Computed values

Formula & Space group & Case & measured & Method & Remark & Result \\
\hline
BaO$_{6}$RuSrZr & #8 & - & - & GGA-PBE & - & formation energy -2.44 eV per atom \\
scrutinyite-type tin(IV) oxide & - & - & SnO2 (Pbcn): band gap = 3.74 eV (film, optical transmission) & GGA-PBEsol & - & calculated band gap 0.75 eV \\
rock-salt ZnO & Fm-3m & (001) surface, 10.7 Å film & ZnO (P63mc): ionisation energy = 8 eV (approximate) & HSEsol & - & ionization potential 6.22 eV \\
In4AlGaP3As3 & Cm & - & - & PET-OMat-S+D3(BJ) (machine-learned potential) & - & shear modulus (Hill average) 31.04 GPa; Young's modulus (Hill average) 79.99 GPa; highest zone-centre vibration of the computed cell 390.0 cm⁻¹; energy of mixing from In4Ga2P3As3 and In4Al2P3As3 in the P1 structure -2.354 meV/atom; Poisson's ratio (Hill average) 0.288; Vickers hardness (empirical estimate) 4.687 GPa \\
niobium diarsenide & #139 & - & - & r²SCAN & - & density of states within about 0.4 eV of the Fermi level 0.456 states/eV per atom \\
Nb2CN & Pm & W substituting for Nb (site 5 of 8), 1 in 16 & - & GGA-PBEsol & doubtful: the cells may differ in a second way, such as a distortion that only some of them made, so their differences needn't come from the stated change & substitution energy 1.75 eV \\
LiHg3 & P63/mmc & (0001) surface, 9.6 Å film & - & r2SCAN+D3(BJ) & doubtful & density of states within about 0.2 eV of the Fermi level 0.380 states/eV per atom \\
hafnium niobium titanium oxide HfNbTi2O8 & #89 & - & - & GGA-PBEsol & - & calculated band gap 0.00 eV \\
N$_{2}$TiZr & #123 & neutral Zr-on-Ti antisite, under +1.5% of biaxial strain in the (001) plane, 32-atom cell, from the pure elements & - & SevenNet-0 (machine-learned potential) & - & formation energy -0.05 eV \\
C$_{5}$Hf$_{8}$ & #166 & - & - & r²SCAN & - & lattice constant a 6.543 Å; lattice constant c 15.96 Å; density 12.53 g/cm³; mean distance to the nearest neighbour 2.267 Å; mean distance from Hf to its 3 nearest neighbours 2.271 Å \\
BCa$_{2}$N$_{3}$Zn & #139 & - & - & GGA-PBE & - & calculated band gap 0.00 eV \\
Ru$_{2}$TaTi & #123 & (110) slab, 8.7 Å film & - & AM05 & doubtful & density of states within about 0.2 eV of the Fermi level 0.717 states/eV per atom \\
BiIn$_{2}$ & #187 & (11$\bar{2}$0) slab, 10.9 Å film & - & r²SCAN & - & work function 4.08 eV \\
MgRuSn$_{4}$ & #140 & neutral Ru-on-Mg antisite, 24-atom cell & - & r²SCAN & - & mean outward shift of the defect site's first shell of neighbours -0.079 Å; largest shift of a host atom 0.173 Å \\
Hg4ZnTe5 & Cm & neutral Te vacancy (site 2 of 5), 30-atom cell & - & GGA-PBE & - & mean outward shift of the defect site's first shell of neighbours 0.122 Å; largest shift of a host atom 2.067 Å \\
layered lithium cobalt dioxide & #166 & neutral H interstitial, under +2% of biaxial strain in the (0001) plane, 28-atom cell & - & r²SCAN & - & net spin moment of the cell 5 μB; largest spin moment on one atom 2.561 μB \\
Hf$_{2}$SSe$_{5}$Zr & #156 & substitutional Nb impurity at the Hf site (site 1 of 2), 1 in 14 & - & PBE+D3(BJ) & - & lattice constant a 3.693 Å; lattice constant c 18.05 Å; mean distance from the doped site to its 6 nearest neighbours 2.623 Å; change in volume per atom -0.830 % \\
Sc2AlN3 & Immm & - & - & HSE & - & calculated band gap 1.57 eV \\
HScTe$_{3}$Zn$_{2}$ & #187 & (11$\bar{2}$0) slab, 3.9 Å film & - & r²SCAN & doubtful: it includes the strain energy of another functional's geometry & surface energy -0.01 J/m² \\
GeHfO$_{8}$TiZr & #5 & neutral O vacancy (next to 1 Ge), 24-atom cell, from the pure elements & - & WC & doubtful: it includes the strain energy of another functional's geometry & formation energy 3.75 eV \\
MgFeB4 & P6/mmm & (11-20) surface, 9.0 Å film & - & GGA-PBE & - & work function 4.25 eV \\
FeInO$_{3}$ & #155 & substitutional Co impurity at the Fe site, 1 in 8 & - & vdW-DF & - & net spin moment of the cell 1 μB; largest spin moment on one atom 3.805 μB \\
Ge2SeS3 & Cm & - & - & PET-OMAD-S (machine-learned potential) & doubtful: it includes the strain energy of another functional's geometry & formation energy -0.27 eV per atom \\
CInZr$_{2}$ MAX phase & #194 & neutral N interstitial, 32-atom cell, from the pure elements & - & GGA-PBEsol & - & formation energy -0.31 eV \\